First-principles data

* B2PN in No. 115: PBE0 calculated band gap 2.1 eV
* gamma-InSe, 2D sheet, 1 layer: PBE+D3(BJ) calculated band gap 1.6 eV [experiment: InSe (R3m): band gap 1.48 eV (nanostructure, 5 layers, 300 K, Photoluminescence)]